Computed values

Measurements on K3Tb(PO4)2 (P21/m) find a volume of 14.01 Å³/atom (293 K, diffraction). Calculations on K3Tb(PO4)2 (P21/m) with r²SCAN yield a volume of 13.9 Å³/atom.

With r²SCAN, we obtain for Ca3Mg5Si4O16 (Pm) a net magnetic moment of 0.00 μB/atom.

With r²SCAN, we obtain for CoOsAl2 (Fm-3m) a formation energy of -0.50 eV/atom.

With r²SCAN, we obtain for LaPt2Ge2 (P4/nmm) a density of 11.50 g/cm³, a cohesive energy of 5.64 eV/atom and a states at Fermi level of 0.531 per eV per atom.

In experiments on BaSiO3 (P212121), the formation enthalpy is -1623.6 kJ/mol (298 K). Calculations on barium metasilicate (BaSiO3) (Pna21) with r²SCAN yield a formation energy of -3.23 eV/atom.

Calculations on Ti2Nb3Re2Cu (R-3m) with r²SCAN yield a bulk modulus of 202 GPa.

Calculations on LuB3O6 (R3) with r²SCAN yield a net magnetic moment of 0.00 μB/atom.

Calculations on ZrMn4P2 (P42/mnm) with PBEsol+DMFT at 600 K with a fixed double counting yield a magnetic ions' share of the states at the poorer edge of the gap by DMFT, taken as 0 if there is no gap or a wide band sets it of 0.0 %.

Calculations on Zn3BeS4 (I-42m) with derived from the RPA on formation and cohesion (on PBEsol's orbitals) yield a formation energy per S atom by the RPA of -2.11 eV.

With r²SCAN, we obtain for LaMn6SiO12 (R-3) a largest atomic moment of 3.66 μB, a magnetisation of 0.06 T, a size of the spin polarisation at Fermi level of 99 % and a lead of parallel spins over the best other order of -7 meV per magnetic atom.

With r2SCAN+rVV10, we obtain for K4(SO4)Te (P3m1) a net magnetic moment of 0.00 μB/atom.

With diffusion Monte Carlo on cohesion (with LDA's fixed nodes), we obtain for antimony selenide iodide (SbSeI) (P3m1) a cohesive energy by diffusion Monte Carlo of 2.40 eV per atom.

With r2SCAN+rVV10, we obtain for Th2AsN2 (P-3m1) (remark: the magnetic order is undecided) a net magnetic moment of 0.00 μB/atom.

Experimentally, NaBi (P4/mmm) has a density of 6.65 g/cm³ (X-ray). With r²SCAN, we obtain for CuAu-type NaBi a density of 6.82 g/cm³, an energy above competing phases of -45 meV/atom, a cohesive energy of 2.07 eV/atom and a states at Fermi level of 0.33 per eV per atom.

With r²SCAN, we obtain for InNb2Mo2O6 (P4/mbm) a net magnetic moment of 0.00 μB/atom.

With r2SCAN+D4, we obtain for LiGaAsCl7 (P63mc) a net magnetic moment of 0.00 μB/atom.

With LAK, we obtain for BaCaZnP2 (Cmc21) a calculated band gap of 1.17 eV.

Calculations on indium metaphosphate (InP3O9) (Cc) with r²SCAN yield a net magnetic moment of 0.00 μB/atom.

With r2SCAN+rVV10, we obtain for lithium nitridoborate (Li3BN2) (C2/m) a static dielectric constant of 26.5.

With r²SCAN, we obtain for RbTi3PbBi4 (P6/mmm) (no spin) a volume of 30.9 Å³/atom.

Calculations on AlVMo2O6 (R3) with r2SCAN+U yield a density of 5.72 g/cm³ and an energy above competing phases of 25 meV/atom.

With r2SCAN+rVV10, we obtain for BaSr2Cl6 (Immm) a formation energy of -2.95 eV/atom.

With GGA-PBE, we obtain for Sc2Rh5BeB2 (P4/mbm) a volume of 12.7 Å³/atom.

With r²SCAN, we obtain for Th2Fe2Co15 (R-3m) a largest atomic moment of 2.92 μB, a magnetisation of 1.36 T, a size of the spin polarisation at Fermi level of 60 % and a lead of parallel spins over the best other order of 112 meV per magnetic atom.

When VF3 (R-3c) is measured, the volume is 12.95 Å³/atom (diffraction). Calculations on VF3 (P21/c) with r²SCAN yield a volume of 12.4 Å³/atom.

Calculations on BeNi2OF4 (I41/amd) with r2SCAN+U yield a spin polarisation of a current along its best direction of 0.0 %, a largest altermagnetic splitting of 0.00 eV, a mean altermagnetic splitting of 0.000 eV and a lead of the best altermagnetic order over the best other of -1.7 meV per magnetic atom.

Calculations on Sr2MnInO5 (Ima2) with r2SCAN+U yield a largest atomic moment of 3.20 μB, a magnetisation of 0.00 T and a lead of parallel spins over the best other order of -59 meV per magnetic atom.

With HSE, we obtain for Li2Ba2ZnAs4 (Ibam) a calculated least direct gap of 0.54 eV.

With GGA-PBE, we obtain for LiNiFeF6 (C2/m) a net magnetic moment of 0.33 μB/atom.

Measurements on Cs4Mn2PdF12 (I41/amd) find a volume of 18.65 Å³/atom (diffraction). With r2SCAN+U, we obtain for Cs4Mn2PdF12 (I41/amd) a volume of 18.5 Å³/atom.

With r2SCAN+rVV10, we obtain for Tl2BaCl4 (I-42d) a shear modulus of 12 GPa and a Young's modulus of 31 GPa.

With r²SCAN, we obtain for BaMgMnBi2 (P3m1) a density of 6.31 g/cm³, an energy above competing phases of 40 meV/atom and a cohesive energy of 2.94 eV/atom.